ScVO4 (scandium orthovanadate) in Cmcm
functional: r2SCAN
volume: 13 Å³ per atom
measured: ScVO4 (I41/amd): volume = 11.72 Å³/atom (diffraction)

KCuS in Pnma
functional: PET-OMAD-S (machine-learned potential)
volume: 29 Å³ per atom